Computed values

crystal	symmetry	theory	remark	result	experimental value
MgNiCl4	R-3m	r2SCAN+U	the magnetic order is undecided	maximum on-site magnetic moment 1.68 Bohr magnetons; magnetization 0.18 T; energy of the lowest non-ferromagnetic order relative to the ferromagnetic state 0.0 meV per magnetic atom	-
orthorhombic K4CrAgSb2	No. 51	r2SCAN	-	maximum on-site magnetic moment 3.99 Bohr magnetons; magnetization 0.00 T; energy of the lowest non-ferromagnetic order relative to the ferromagnetic state -76 meV per magnetic atom	-
Sr2CoO4	P21	r2SCAN	-	maximum on-site magnetic moment 2.90 Bohr magnetons; magnetization 0.00 T; energy of the lowest non-ferromagnetic order relative to the ferromagnetic state -12 meV per magnetic atom	-
triclinic CdTcI2Cl4	No. 2	r2SCAN+rVV10	-	maximum on-site magnetic moment 1.92 Bohr magnetons; magnetization 0.00 T; energy of the lowest non-ferromagnetic order relative to the ferromagnetic state -28.8 meV per magnetic atom	-
hexagonal TiCrAs2	No. 187	PBEsol	-	maximum on-site magnetic moment 2.24 Bohr magnetons; magnetization 0.00 T; unsigned degree of spin polarisation at E_F 0.0 %; energy of the lowest non-ferromagnetic order relative to the ferromagnetic state -20 meV per magnetic atom	-
orthorhombic NaCuMnS2	No. 43	r2SCAN	-	maximum on-site magnetic moment 4.02 Bohr magnetons; magnetization 0.00 T; energy of the lowest non-ferromagnetic order relative to the ferromagnetic state -127.3 meV per magnetic atom	-
orthorhombic MnUF7	No. 74	r2SCAN+U	-	maximum on-site magnetic moment 4.11 Bohr magnetons; magnetization 0.40 T; energy of the lowest non-ferromagnetic order relative to the ferromagnetic state 3 meV per magnetic atom	-
monoclinic LiNiCoO3	No. 12	r2SCAN+U	-	maximum on-site magnetic moment 1.65 Bohr magnetons; magnetization 0.00 T; energy of the lowest non-ferromagnetic order relative to the ferromagnetic state -80 meV per magnetic atom	-
trigonal Ni2PdBr6	No. 162	r2SCAN+rVV10	-	maximum on-site magnetic moment 1.54 Bohr magnetons; magnetization 0.00 T; energy of the lowest non-ferromagnetic order relative to the ferromagnetic state -11 meV per magnetic atom	-
monoclinic Ca2MnOsO6	No. 14	r2SCAN	-	maximum on-site magnetic moment 3.07 Bohr magnetons; magnetization 0.10 T; unsigned degree of spin polarisation at E_F 100 %	-
orthorhombic TiFe	No. 65	PBE	-	maximum on-site magnetic moment 1.30 Bohr magnetons; magnetization 0.13 T; unsigned degree of spin polarisation at E_F 20 %; energy of the lowest non-ferromagnetic order relative to the ferromagnetic state 67 meV per magnetic atom	-
hexagonal CsRuO3	No. 194	r2SCAN	-	maximum on-site magnetic moment 1.21 Bohr magnetons; magnetization 0.00 T; energy of the lowest non-ferromagnetic order relative to the ferromagnetic state -253 meV per magnetic atom	-
orthorhombic Lu2Mn7O10	No. 36	r2SCAN+U	the magnetic order is undecided	maximum on-site magnetic moment 4.24 Bohr magnetons; magnetization 0.27 T; energy of the lowest non-ferromagnetic order relative to the ferromagnetic state -56 meV per magnetic atom	-
tetragonal KLiFeSe2	No. 119	r2SCAN	-	maximum on-site magnetic moment 3.28 Bohr magnetons; magnetization 0.00 T; energy of the lowest non-ferromagnetic order relative to the ferromagnetic state -122 meV per magnetic atom	-
monoclinic Mn2O3	No. 15	r2SCAN+U	-	maximum on-site magnetic moment 3.43 Bohr magnetons; magnetization 1.76 T; energy of the lowest non-ferromagnetic order relative to the ferromagnetic state 4 meV per magnetic atom	Mn2O3 (Pbca): ordered moment = 3.1 μB (for Mn, 2 K, neutron powder diffraction)
tetragonal NiTeO4	No. 109	r2SCAN+U	-	maximum on-site magnetic moment 1.68 Bohr magnetons; magnetization 0.00 T; energy of the lowest non-ferromagnetic order relative to the ferromagnetic state -20.4 meV per magnetic atom	-
triclinic Sr3Ca2Fe3O12	No. 1	r2SCAN+U	-	maximum on-site magnetic moment 3.28 Bohr magnetons; magnetization 0.57 T; unsigned degree of spin polarisation at E_F 100 %; energy of the lowest non-ferromagnetic order relative to the ferromagnetic state 8 meV per magnetic atom	-
trigonal LiTlPdF6	No. 163	r2SCAN	-	maximum on-site magnetic moment 1.44 Bohr magnetons; magnetization 0.00 T; energy of the lowest non-ferromagnetic order relative to the ferromagnetic state -7 meV per magnetic atom	-
rhombohedral Hg3FeF6	No. 148	r2SCAN+U	-	maximum on-site magnetic moment 4.02 Bohr magnetons; magnetization 0.00 T; energy of the lowest non-ferromagnetic order relative to the ferromagnetic state -2 meV per magnetic atom	-
trigonal Ag2AlCrO4	No. 164	r2SCAN+U	-	maximum on-site magnetic moment 2.40 Bohr magnetons; magnetization 0.00 T; energy of the lowest non-ferromagnetic order relative to the ferromagnetic state -20 meV per magnetic atom	-
trigonal Gd2AuO3F	No. 156	r2SCAN	-	maximum on-site magnetic moment 6.88 Bohr magnetons; magnetization 0.00 T; energy of the lowest non-ferromagnetic order relative to the ferromagnetic state -2 meV per magnetic atom	-
rhombohedral CeSn4As5	No. 166	r2SCAN	the magnetic order is undecided	maximum on-site magnetic moment 0.96 Bohr magnetons; magnetization 0.05 T; unsigned degree of spin polarisation at E_F 30 %; energy of the lowest non-ferromagnetic order relative to the ferromagnetic state 1 meV per magnetic atom	-
orthorhombic Sc5As3P	No. 63	r2SCAN	-	maximum on-site magnetic moment 0.17 Bohr magnetons; magnetization 0.00 T; unsigned degree of spin polarisation at E_F 0.0 %; energy of the lowest non-ferromagnetic order relative to the ferromagnetic state -7 meV per magnetic atom	-
rhombohedral MnTe2	No. 166	r2SCAN	-	maximum on-site magnetic moment 3.64 Bohr magnetons; magnetization 0.43 T; unsigned degree of spin polarisation at E_F 68 %; energy of the lowest non-ferromagnetic order relative to the ferromagnetic state 15 meV per magnetic atom	MnTe2 (pyrite, Pa-3): ordered moment = 5 μB (for Mn)
monoclinic CuMnO(PO4)	No. 15	r2SCANh	-	maximum on-site magnetic moment 3.34 Bohr magnetons; magnetization 0.41 T; energy of the lowest non-ferromagnetic order relative to the ferromagnetic state -17 meV per magnetic atom	-
orthorhombic FeGa2	No. 70	PBE	-	maximum on-site magnetic moment 1.31 Bohr magnetons; magnetization 0.00 T; energy of the lowest non-ferromagnetic order relative to the ferromagnetic state -37 meV per magnetic atom	-
rhombohedral Sc2CrWO6	No. 155	r2SCAN	-	maximum on-site magnetic moment 2.56 Bohr magnetons; magnetization 0.00 T; energy of the lowest non-ferromagnetic order relative to the ferromagnetic state -31 meV per magnetic atom	-
rhombohedral NaSr3IrO6	No. 167	r2SCAN	the magnetic order is undecided	maximum on-site magnetic moment 0.83 Bohr magnetons; magnetization 0.15 T; unsigned degree of spin polarisation at E_F 100 %	-
orthorhombic MnP	-	PBE	-	maximum on-site magnetic moment 1.41 Bohr magnetons; magnetization 0.68 T; unsigned degree of spin polarisation at E_F 55 %; energy of the lowest non-ferromagnetic order relative to the ferromagnetic state 16 meV per magnetic atom	ordered moment = 1.3 μB (for Mn), saturation moment per atom = 0.6 μB (low-temperature saturation value)
cubic GdAg6Zn	No. 225	r2SCAN	-	maximum on-site magnetic moment 7.13 Bohr magnetons; magnetization 0.00 T; unsigned degree of spin polarisation at E_F 0.0 %; energy of the lowest non-ferromagnetic order relative to the ferromagnetic state -12 meV per magnetic atom	-
tetragonal La3Mn4O12	No. 139	r2SCAN	-	maximum on-site magnetic moment 2.64 Bohr magnetons; magnetization 0.00 T; unsigned degree of spin polarisation at E_F 0.0 %; energy of the lowest non-ferromagnetic order relative to the ferromagnetic state -13 meV per magnetic atom	-
monoclinic CuFeOF3	No. 12	r2SCAN+U	-	maximum on-site magnetic moment 3.92 Bohr magnetons; magnetization 0.69 T; energy of the lowest non-ferromagnetic order relative to the ferromagnetic state -22 meV per magnetic atom	-